Calculated properties

Within HSE06 hybrid DFT, Cl substituting for Se in AgCuCdSnSe4 (I-4) (1 in 20) is found to have a calculated largest eigenvalue gap in the neighborhood of the Fermi level of 0.693 eV and a calculated E_gap (HOMO-LUMO) of 0.000 eV.

Cd6ZnSTe6 (P1) was studied in r2SCAN+D3(BJ), where its calculated largest eigenvalue gap in the neighborhood of the Fermi level equals 1.083 eV and its calculated E_gap (HOMO-LUMO) equals 1.083 eV.

In experiments on undoped SiO2 (amorphous, fused silica), the band gap is 9.0 eV (298 K). A silver substitutional on silicon (site 2 of 3) in SiO₂ (C2/m, monoclinic) (1-in-12 replacement) was studied in HSE06 hybrid DFT, where its calculated largest eigenvalue gap in the neighborhood of the Fermi level equals 3.911 eV, its calculated E_gap (HOMO-LUMO) equals 1.279 eV, its total magnetic moment per cell equals 1 μB and its largest single-site spin moment (m_max) equals 0.407 μB.

As measured, undoped MgSiO3 (enstatite, Pbca) has a band gap of 8.8 eV (300 K, normal-incidence specular reflectance). Within DFT (PBEsol), a bromine substitutional on oxygen (site 2 of 2) in MgSiO₃ post-perovskite (Cmcm, orthorhombic) (1-in-36 replacement) is found to have a calculated largest eigenvalue gap in the neighborhood of the Fermi level of 4.135 eV and a calculated E_gap (HOMO-LUMO) of 0.000 eV.

A neutral vacancy on the gallium sublattice (site 3 of 3) in Al₅Ga₃P₅As₃ (Cm, monoclinic) (32 atoms/cell) was studied in r2SCAN+D3(BJ), where its calculated largest eigenvalue gap in the neighborhood of the Fermi level equals 1.230 eV and its calculated E_gap (HOMO-LUMO) equals 0.000 eV.

As measured, MgTiNi2Sb2 (alloy, F-43m) has a band gap of 0.22 eV (thermal activation of electrical conductivity). magnesium titanium nickel antimonide (MgTiNi₂Sb₂) (I-42d, tetragonal) was studied in HSE06 hybrid DFT, where its calculated largest eigenvalue gap in the neighborhood of the Fermi level equals 0.541 eV and its calculated E_gap (HOMO-LUMO) equals 0.541 eV.

A neutral manganese interstitial in indium manganese vanadium fluoride (InMnVF₆) (P312, trigonal) (27 atoms/cell) was studied in HSE06 hybrid DFT, where its calculated largest eigenvalue gap in the neighborhood of the Fermi level equals 2.328 eV, its calculated E_gap (HOMO-LUMO) equals 0.000 eV, its total magnetic moment per cell equals 28 μB and its largest single-site spin moment (m_max) equals 4.655 μB.

A phosphorus substitutional on tellurium in potassium platinum telluride (K₂PtTe₂) (C2/m, monoclinic) (1-in-14 replacement) was studied in HISS, where its calculated largest eigenvalue gap in the neighborhood of the Fermi level equals 1.313 eV, its calculated E_gap (HOMO-LUMO) equals 1.313 eV, its total magnetic moment per cell equals 1 μB and its largest single-site spin moment (m_max) equals 0.356 μB.

A nickel substitutional on gallium (site 1 of 2) in Ga₂Mg₃Si₃N₈ (P-4, tetragonal) (1-in-4 replacement) was studied in HSE06 hybrid DFT, where its calculated largest eigenvalue gap in the neighborhood of the Fermi level equals 2.502 eV, its calculated E_gap (HOMO-LUMO) equals 2.502 eV, its total magnetic moment per cell equals 3 μB and its largest single-site spin moment (m_max) equals 1.864 μB.

A neutral O vacancy (next to 2 Ge and 1 Sn) in SnGe2SiO8 (P2/m) (48-atom cell) was studied in SCAN0, where its calculated largest eigenvalue gap in the neighborhood of the Fermi level equals 4.653 eV and its calculated E_gap (HOMO-LUMO) equals 4.653 eV.

Within N12-SX, a hafnium substitutional on barium (4-fold site) in palmierite-type Nb₂Ba₃O₈ (1-in-6 replacement) is found to have a calculated largest eigenvalue gap in the neighborhood of the Fermi level of 3.667 eV, a calculated E_gap (HOMO-LUMO) of 0.621 eV, a total magnetic moment per cell of 2 μB and a largest single-site spin moment (m_max) of 1.318 μB.

A neutral vacancy on the oxygen sublattice (3-fold site) in scandium silver chromium oxide (ScAgCr₂O₈) (I-4m2, tetragonal) (36 atoms/cell) was studied in r2SCAN meta-GGA, where its calculated largest eigenvalue gap in the neighborhood of the Fermi level equals 0.577 eV and its calculated E_gap (HOMO-LUMO) equals 0.271 eV.